First-principles data

trigonal MnSe (P3̄m1, No. 164), neutral O in an interstitial position, 36 atoms per supercell / revTPSS / total spin magnetic moment of the cell 0.073 Bohr magnetons / largest on-site spin moment 4.014 Bohr magnetons
Pt2GeSi, (100) film, about 7 Å thick (on the ordered crystal's own axes), with Ta for the outermost Ge / GGA-PBEsol / average DOS within approximately ±0.2 eV of the Fermi level 0.432 states/eV per atom
In2SbAs (P-4m2) / GGA-PBEsol / cell volume per atom 31 Å³/atom
awaruite (Ni₃Fe), (111) face, thickness t = 4.0 Å / GGA-PBEsol / spin polarization near EF -67.80 % / largest on-site spin moment 2.852 Bohr magnetons
tetragonal CaSnTe₂ (P4/mmm, No. 123) / PET-MAD-S 1.6 (machine-learned potential) / VRH shear modulus G 24.58 GPa / isotropic Young's modulus in the Voigt–Reuss–Hill (VRH) scheme 61.55 GPa / excess enthalpy over a mechanical mixture of Fm3̄m SnTe and Fm3̄m CaTe 10.93 meV/atom / Poisson's ratio (Hill) 0.252 / longitudinal sound speed in the polycrystalline material 3.738 km/s / vt (polycrystal) 2.151 km/s
orthorhombic Ti₂CN (Pmmn, No. 59), (100) face, thickness t = 9.0 Å / GGA-PBEsol / average nearest-neighbor distance 2.034 Å / film thickness (nucleus to nucleus) 7.550 Å / separation of the closest pair of atoms 1.961 Å
Ga4TeSeS2 (P3m1), neutral Ga vacancy (site 2 of 4), 32-atom cell / optB88-vdW (remark: doubtful) / total spin magnetic moment of the cell 0.395 Bohr magnetons / largest on-site spin moment 0.040 Bohr magnetons
β-TaNO (P21/c), (001) surface, 5.1 Å film / HSE06@PBE / theoretical direct gap Eg,dir 3.259 eV; vs observed: bulk TaNO (P21/c): smallest direct gap = 2.67 eV (powder, optical)